compound  method  volume [Å³/atom]  experiment
NiAs-type TiAs  PBEsol  17  -
β-BaCu2S2  PBEsol  18  BaCu2S2 (Pnma): volume = 19.51 Å³/atom (diffraction)